We ran r2SCAN+rVV10 on KZn(CO3)F (space group P-6c2) and found that its magnetization M is 0.00 Bohr magnetons per atom.
When Ta3Ni7 (space group P-1) is calculated with DFT-r2SCAN, the theoretical density is 12.72 g/cm^3, the E_hull (compound itself excluded from the hull) is 21 meV per atom, the crystal binding energy relative to isolated atoms is 5.95 eV atom⁻¹ and the DOS(E_F) is 0.63 per eV per atom.
When Li2V6O13 (space group C2/m) is calculated with DFT-r2SCAN, the elongation ratio of the Wulff shape is 1.16, the equilibrium morphology flatness is 1.347, the fractional area of the dominant set of symmetry-equivalent faces on the Wulff polyhedron is 37 %, the weighted surface energy of the Wulff shape is 0.75 J/m^2 and the E_f of a 5 nm nanoparticle is -2.503 eV atom⁻¹.
When Zr8MnCu (space group P-3m1) is calculated with DFT-r2SCAN, the ΔH_f is 0.10 eV atom⁻¹.
When KNaO (space group P4/nmm) is calculated with r2SCAN+rVV10, the mean atomic volume is 15.9 Å³ per atom.
When Ti3Sn2O10 (space group Cmm2) is calculated with DFT-HSE06, the calculated smallest valence-to-conduction band separation at the same k-point is 3.46 eV, the calculated band gap including spin-orbit coupling is 3.46 eV, the theoretical density is 5.45 g/cm^3 and the E_hull (compound itself excluded from the hull) is 46 meV per atom.
When La16MgPd15Sb32(101) surface (space group I-42m) is calculated with r2SCAN+rVV10, the surface energy γ is 1.01 J/m^2.
We ran r2SCAN+rVV10 on GdRhTe (space group F-43m) and found that its maximum atomic magnetic moment μ_max is 7.04 Bohr magnetons, its saturation magnetisation μ_0M_s is 1.18 T and its energy by which FM order is favored over the best competing order is 3 meV per magnetic atom.
When AlTiN2 (space group R-3m) is calculated with DFT-r2SCAN, the ΔH_f is -1.57 eV atom⁻¹.
We ran r2SCAN+rVV10 on Sc5Ge3 (space group P63/mcm) and found that its theoretical density is 4.61 g/cm^3, its crystal binding energy relative to isolated atoms is 5.10 eV atom⁻¹ and its DOS(E_F) is 0.54 per eV per atom.
When V(S)^{×} in ordered GeSe0.25S0.75 (space group P-1) (at the S-rich extreme) is calculated with DFT-r2SCAN, the formation energy E_f is 2.40 eV.
We ran DFT-r2SCAN on Pt5B2 (space group C2/c) and found that its magnetization M is 0.00 Bohr magnetons per atom.
When Ba15CuHf16O48 (space group I4mm) is calculated with r2SCAN0, the ΔH_f is -3.62 eV atom⁻¹.
When Al2SiSe(102) surface (space group I-42d) is calculated with DFT-r2SCAN, the surface energy γ is 0.83 J/m^2.
When Ag2HgSiSe3S (space group P1) is calculated with DFT-r2SCAN, the ΔH_f is -0.35 eV atom⁻¹.
When stannite Ag2ZnSnS4 is calculated with r2SCAN+rVV10, the ΔH_f is -0.47 eV atom⁻¹.
When LiAlTe2 (space group Pna21) is calculated with DFT-HSE06, the magnetization M is 0.00 Bohr magnetons per atom.
We ran r2SCAN, averaged at 300 K, over all directions on Mg2ZnS3 (space group Fdd2) and found that its mean hole effective mass m_h* is 1.32 m_e.
When WFe15P64 (space group P1) is calculated with DFT-r2SCAN, the theoretical density is 4.37 g/cm^3, the E_hull (compound itself excluded from the hull) is 55 meV per atom and the crystal binding energy relative to isolated atoms is 3.98 eV atom⁻¹.
We ran DFT-r2SCAN on the (0001) surface of Li3YPt2 (space group P-3m1) and found that its work function Φ is 2.84 eV.
We ran DFT-PBEsol on TbZrSb (space group I4/mmm) and found that its theoretical density is 8.42 g/cm^3, its E_hull (compound itself excluded from the hull) is -51 meV per atom and its DOS(E_F) is 0.88 per eV per atom.
We ran r2SCAN+rVV10 on MgHgSi2As4 (space group I-42m) and found that its magnetization M is 0.00 Bohr magnetons per atom.
We ran r2SCAN+rVV10 on CaBe2Ge2-type SrPd2Sb2(201) surface and found that its work function Φ is 3.82 eV.
When CaNiSn3 (space group Cmmm) is calculated with DFT-r2SCAN, the ΔH_f is -0.41 eV atom⁻¹.
When Ge2TcSi21O48 (space group P1) is calculated with DFT-r2SCAN, the elastic shear modulus is 37 GPa and the E is 85 GPa.
In the lab, Ga2Se3 (Cc) shows a band gap of 2.04 eV (β, 77 K, indirect, electroabsorption). We ran rev-vdW-DF2 on β-Ga2Se3 and found that its calculated bandgap is 0.93 eV.
When PbTb2Te4 (space group P2/m) is calculated with DD-r2SCANH (remark: 4f levels left out), the lowest direct band-to-band transition energy minus band gap in DD-r2SCANH is 0.03 eV.
We ran DFT-r2SCAN on Mg3NiRh2(010) surface (space group Cmmm) (spin-paired calculation) and found that its work function Φ is 4.24 eV.
When CsSbCl4 (space group C2/m) is calculated with DD-r2SCANH with spin-orbit coupling, the lowest direct band-to-band transition energy minus band gap in DD-r2SCANH is 0.29 eV.
When La3Sn2O (space group Pnma) is calculated with DFT-r2SCAN, the bulk modulus K is 52 GPa.
When Ca2AgSbO6 (space group P21/m) is calculated with r2SCAN+rVV10, the magnetization M is 0.00 Bohr magnetons per atom.
In the lab, NiIn (P6/mmm) shows a formation enthalpy of -47.3 kJ/mol, or -0.245 eV per atom (at 298 K). When δ-NiIn (space group Pm-3m) is calculated with DFT-r2SCAN, the ΔH_f is -0.12 eV atom⁻¹.